Simulation summary

When BeGeN2 (Pmc21) is measured, the band gap is 4.9 eV (powder, diffuse reflectance). According to DFT-HSE06, BeGeN2 in Pna21 has a calculated band gap of 4.97 eV. According to r2SCAN+rVV10, a BaPb3O4(10-10) slab in No. 190 has a surface energy of 0.54 J/m². According to DFT-r2SCAN, a Mg4TiN4(110) slab in No. 63 has an ionization potential of 3.55 eV. According to DFT-r2SCAN, LiSr24Ca7O32 in R3m has a volume of 16.4 Å³ per atom. According to DFT-r2SCAN, a monoclinic Gd2MoO6(221) slab has a surface energy of 0.89 J/m². According to DFT-r2SCAN, the (10-11) surface of C40 VSi2 in P6422 has a surface energy of 2.14 J/m². Experimentally, TiPtSn (F-43m) has a volume of 19.48 Å³/atom (diffraction). According to DFT-r2SCAN, half-Heusler TiPtSn in No. 216 has a volume of 19.8 Å³ per atom. In experiments on CdSe (P63mc), the volume is 28.05 Å³/atom (diffraction). According to B3LYP, CdSe in No. 225 has a volume of 24.3 Å³ per atom. According to r2SCANh, Ca23PdSn4O32 in No. 65 (remark: the magnetic order is undecided) has a net magnetic moment of 0.03 μB per atom. According to r2SCAN+U, CaNiPd3O8 in No. 166 has a bulk modulus of 86 GPa. At the DFT-r2SCAN level, a FePt8(301) slab in No. 139 shows an adsorption energy of whole H2S in r2SCAN of -0.90 eV. At the r2SCAN+rVV10 level, La3Si2O in No. 65 shows a net magnetic moment of 0.11 μB per atom. According to DFT-r2SCAN, Zr4CN3 in No. 65 has a bulk modulus of 255 GPa. At the DFT-r2SCAN level, a Sc4SeS2(0001) slab in No. 166 (remark: on (0001), with the saddle 0.39 eV below the gas) shows a barrier to splitting gaseous NH3 in r2SCAN of 0.00 eV. According to DFT-r2SCAN, TaCu3 in No. 123 has a net magnetic moment of 0.00 μB per atom. At the DFT-r2SCAN level, the (210) surface of TiFeP in Pnma shows an adsorption energy of H by r2SCAN of -0.83 eV, an adsorption energy of S by r2SCAN of -2.18 eV and an adsorption energy of H less that of S by r2SCAN of 1.35 eV.